Calculated properties

compound; symmetry; case; method; remark; result; experiment
thortveitite-type In2Ge2O7; C2/m; +2% uniaxial strain along [010], other dimensions held; TPSS; -; electron effective mass 0.24 m₀; -
ordered Sn0.5Ge0.5O; P4/nmm; biaxial ε∥ = -1.5%, (001) plane; LDA; without LO-TO splitting; highest Γ-point phonon frequency 564 cm-1; -
InSb; P63/mmc; -; PET-OMat-S (machine-learned potential); -; "polycrystalline shear modulus in the Voigt-Reuss-Hill approximation 5.94 GPa; E_VRH 17.04 GPa; relative energy vs. the sphalerite-type polymorph 163.5 meV/atom"; "InSb (F-43m): shear modulus 22.1 GPa (isotropic average of measured elastic constants); InSb (zincblende, F-43m): Young's modulus 61.9 GPa (isotropic polycrystal average)"
TaW3Mo3; Cm; -; SevenNet-0 (machine-learned potential); -; enthalpy of formation -0.1 eV/atom; -
Cd5HgS6; P-3m1; -; PBEsol; -; enthalpy of formation -0.4 eV/atom; -
Mg2SiO4; P-3m1; -; r²SCAN; -; lowest zone-center optical phonon frequency (negative if imaginary) 153.8 cm-1; -
Sr2SbNbO6; P4/mmm; -; PBE; without LO-TO splitting; highest Γ-point phonon frequency 645 cm-1; -
RuCoAl2; P4/mmm; ε_[110] = -1%, uniaxial; PBEsol; -; ⟨ε⊥⟩ 0.292 %; -
orthorhombic MgSiN2; Pna21; -; LDA; -; enthalpy of formation -1.5 eV/atom; -
ZrSnTe4; -; sheet; PBE; -; electronic density of states near the Fermi level (within about 0.2 eV) 0.330 states/eV per atom; -
Al2B3P5; R3m; -; PBEsol; -; enthalpy of formation -0.2 eV/atom; -
Zr4Al2CN; P-3m1; -; PBEsol; -; average volume per atom 17 Å^3/atom; -